Computed values

When cubic perovskite SrFeO3 [Pm-3m, no. 221] is calculated with r2SCAN meta-GGA, the density of states N(E) averaged over approximately E_F ± 0.2 eV is 0.165 states/eV per atom, the spin polarization near E_F is 16.20 % and the largest local magnetic moment (spin contribution) is 3.362 μ_B. In experiments on SrFeO3 (Pm-3m), the ordered moment is 2.96 μB (for Fe, at 2 K, by neutron diffraction, on a single crystal).